First-principles data

| formula | symmetry | case | functional | remark | result | experiment |
|---|---|---|---|---|---|---|
| Sc3MnAl3Si2 | P-62m | (10-10) surface, 11.4 Å film | PBEsol+DMFT | not the ground state | largest screened d-shell local moment in the paramagnetic phase 2.281 μB; largest equal-time local magnetic moment of any d shell 2.761 μB | - |
| LaPdSi | P63/mmc | - | PBEsol | - | density of states within about 0.2 eV of the Fermi energy 0.889 states/eV per atom; Hill shear modulus 29.85 GPa; isotropic Young's modulus in the Voigt–Reuss–Hill (VRH) scheme 81.38 GPa; elastic stiffness coefficient c11 159.8 GPa; elastic stiffness coefficient c12 104.3 GPa; elastic stiffness coefficient c13 69.50 GPa | - |
| Ag1 Au5 | P6̄m2 | Zn_{Ag}, site fraction 1/4 | rMS-RPBEl | doubtful: it includes the strain energy of another functional's geometry | substitution energy -0.41 eV | - |
| Cl2 P1 Rh1 | - | As_{P} in a sheet, site fraction 1/9 | AM05 | doubtful: it includes the strain energy of another functional's geometry | substitution energy 0.82 eV | - |
| ordered ZnS₀.₂Te₀.₈(100) surface | Imm2 | film thickness 6.3 Å | vdW-DF2 | - | calculated smallest direct gap 1.612 eV | - |
| D019 Ti3In | P63/mmc | Co substituting for Ti, 1 in 18 | SOGGA | - | density of states within about 0.4 eV of the Fermi energy 1.258 states/eV per atom; spin polarisation near the Fermi level -0.05 %; total magnetic moment per cell 2.204 μB; largest local magnetic moment (spin contribution) 1.298 μB | - |
| As1 P1 | - | Zn_{As} in a sheet, site fraction 1/16 | HSE06 | doubtful: a missing or small moment may come from starting with too little spin, or none | substitution energy 1.21 eV | - |
| A15 Nb3Sn | Pm-3n | Pd substituting for Sn, 1 in 8 | rev-vdW-DF2 | - | density of states within about 0.4 eV of the Fermi energy 1.124 states/eV per atom | - |
| Hf2 S6 V1 | R3̄ | 2D slab, 1L nanosheet | r2SCAN+D3(BJ) | - | avg. NN distance rNN 2.442 angstrom; vertical height h between the lowest and highest atoms 2.854 angstrom; lattice constant a 6.117 angstrom | - |
| F3 O4 P1 Sn3 | R3 | Si_{P}, site fraction 1/4 | HSE06 | - | calculated max. energy gap near EF 4.628 eV; calculated energy gap between occupied and unoccupied states 0.000 eV | F3 O4 P1 Sn3 (R3): optical gap 4.31 eV (at room temperature, by diffuse reflectance, on a powder) |
| Cu8 Ir1 | I4/mmm | neutral Ir_{Cu} (next to 11 Cu and 1 Ir), supercell of 27 atoms | r2SCAN | - | density of states within about 0.4 eV of the Fermi energy 0.530 states/eV per atom | - |
| Ge1 Si9 Sn2 | P3m1 | neutral V_{Si} (site 3 of 9), relative to the pure elements, supercell of 48 atoms | PET-OMat-S (machine-learned potential) | - | formation enthalpy 1.67 eV | - |
| Hf1 N5 Zr5(100) surface | C2/m | film thickness 4.8 Å | BEEF-vdW | - | E_vac − EF 3.25 eV | - |
| Al1 Cu8 | I4/mmm | - | r2SCAN | - | density of states within about 0.2 eV of the Fermi energy 0.313 states/eV per atom | - |
| NiNbO4 | I41md | - | r2SCAN+rVV10 | - | largest local magnetic moment (spin contribution) 0.962 μB | - |
| CeOBiS2 | P4/nmm | (100) surface, 8.0 Å film | PBEsol | - | E_surf 0.59 J m⁻² | - |
| Mn1 Rh3 Sc2 | P3̄m1 | - | PET-OMat-S (machine-learned potential) | without LO-TO splitting | highest optical phonon frequency at Γ 251 cm⁻¹ | - |
| MnFeAl2 | Fm-3m | - | HSE06 | - | density of states within about 0.2 eV of the Fermi energy 0.288 states/eV per atom; spin polarisation near the Fermi level -37.79 %; largest local magnetic moment (spin contribution) 3.594 μB | - |
| Nb1 S3 Se1 W1 | P2₁/m | 2D slab, 2 ML | HSE06+D3(BJ) | - | density of states within about 0.2 eV of the Fermi energy 0.298 states/eV per atom | - |
| Ti2PdAl8 | P4/mmm | Hf substituting for Ti, 1 in 8 | optB86b-vdW | - | density of states within about 0.4 eV of the Fermi energy 0.482 states/eV per atom | - |
| As1 P5 Y6 | C2/m | - | HSE06 | doubtful: it includes the strain energy of another functional's geometry | ΔHf -1.86 eV per atom | - |
| Al1 Hf1 Pt1 | P6̄2c | Ni_{Pt} (9-fold site), site fraction 1/12 | r2SCAN | - | substitution energy 1.29 eV | - |
| double perovskite Ba₂MgMoO₆ | - | Sb_{Mg}, site fraction 1/4 | PBEsol | - | substitution energy 5.87 eV | - |
| Ir1 O4 Ru1 | I4₁md | - | PBEsol+DMFT | - | largest screened d-shell local moment in the paramagnetic phase 0.350 μB; largest equal-time local magnetic moment of any d shell 1.498 μB; QP mass enhancement 1.262 | - |